We ran HISS on In3Al4P7 (R3m, rhombohedral) and found that its computed electronic band gap is 2.26 eV. We ran r2SCAN+D3(BJ) on AgBS2 (C2/c, monoclinic) (-3% biaxial strain in the (001) plane, other dimensions held) (remark: doubtful: it relaxed to a cell whose proportions differ from the given one's by over 8%) and found that its computed electronic band gap is 1.65 eV. When VAu (P4/mmm) is calculated with HISS, the computed electronic band gap is 0.00 eV. We ran DFT-HSE06 on CaLa2Cu (P4mm, tetragonal) and found that its computed electronic band gap is 0.00 eV. When LiHfPtGa (F-43m, cubic) is calculated with DFT-PBEsol, the computed electronic band gap is 1.45 eV. In experiments on unstrained GaN (P63mc), the band gap is 3.34 eV. When rock-salt gallium nitride (-2% biaxial strain in the (111) plane) is calculated with DFT-HSE06, the computed electronic band gap is 2.11 eV. In experiments on Ga0.25Al0.75N (alloy, wurtzite, P63mc), the band gap is 5.25 eV (film, 300 K, deep-UV photoluminescence). When ordered Ga0.25Al0.75N (Cm, monoclinic) is calculated with ωB97X, the computed electronic band gap is 10.10 eV. When Na2HgCl4 (Cmmm) is calculated with GW (G₀W₀@HSE06), the computed electronic band gap is 5.14 eV. When SrCa3Ag6In2 (Pm, monoclinic) is calculated with DFT-r2SCAN, the computed electronic band gap is 0.00 eV. In experiments on La3Ga (Cu3Au type, Pm-3m), the band gap is 0 eV (a metal, no gap). We ran DFT-PBEsol on La3Ga (I4/mmm, tetragonal) and found that its computed electronic band gap is 0.00 eV. We ran r2SCAN0 on Cd2Si2PSbAs2 (C2) (-1% uniaxial strain along [010]) and found that its computed electronic band gap is 2.17 eV. When Y2PtIn (P4/mmm) is calculated with BEEF-vdW, the computed electronic band gap is 0.00 eV. When KRbTl2O2 (Cm, monoclinic) is calculated with DFT-HSE06, the computed electronic band gap is 1.92 eV. When Y2Ni2GeSi (P-6m2) is calculated with DFT-HSE06, the computed electronic band gap is 0.00 eV. We ran rev-vdW-DF2 on HfTiNbSe6 (R3, rhombohedral) and found that its computed electronic band gap is 0.00 eV. When ordered Rb0.5K0.5H (R3m, rhombohedral) is calculated with AM05, the computed electronic band gap is 3.11 eV. We ran HSEsol on Gd2ScInO (P4/mmm, tetragonal) (remark: not the ground state) and found that its computed electronic band gap is 0.00 eV. Experimentally, YLa (phase not stated) has a band gap of 0 eV (a metal, no gap). When YLa (P-6m2, hexagonal) is calculated with DFT-r2SCAN, the computed electronic band gap is 0.00 eV. We ran DFT-HSE06 on Y2La4Pd3Pt3 (I4/mmm) and found that its computed electronic band gap is 0.00 eV. When Y3PdNiCuAl3 (P-6) is calculated with DFT-PBEsol, the computed electronic band gap is 0.00 eV. We ran DFT-r2SCAN on Rb2KPdCl2F4 (I4/m, tetragonal) and found that its computed electronic band gap is 0.00 eV. When Ca2IrGaN (P4/mmm, tetragonal) is calculated with DFT-r2SCAN, the computed electronic band gap is 0.00 eV. We ran DFT-HSE06 on Pd3Al (Immm, orthorhombic) and found that its computed electronic band gap is 0.00 eV. When HfAg (P4/nmm, tetragonal) is calculated with DFT-HSE06, the computed electronic band gap is 0.00 eV. We ran DD-RSH-CAM on HfSn3S7Se (P3m1, trigonal) and found that its computed electronic band gap is 1.79 eV. We ran DD-RSH-CAM on NaAgF2 (P21/m, monoclinic) (+2% uniaxial strain along [100]) and found that its computed electronic band gap is 5.64 eV. We ran EV93 on CaClI (C2/m, monoclinic) (at 2 GPa) and found that its computed electronic band gap is 4.43 eV. We ran rVV10 on GeSn2S6 (R-3, rhombohedral) and found that its computed electronic band gap is 0.83 eV. When Cu2InGaSe4 (I-42m, tetragonal) is calculated with LMBJ, the computed electronic band gap is 0.50 eV. When MgAg2GeS4 (P-42m, tetragonal) (on the lattice of MgAg2SnS4) is calculated with DFT-HSE06, the computed electronic band gap is 1.67 eV. When BAs (zincblende, F-43m) at ambient pressure is measured, the band gap is 1.82 eV. When wurtzite BAs (P63mc) (at 8 GPa) is calculated with DFT-HSE06, the computed electronic band gap is 1.76 eV. We ran HSE03 on TiTaNbAl (F-43m, cubic) (on the lattice of TiTaMoAl) and found that its computed electronic band gap is 0.00 eV.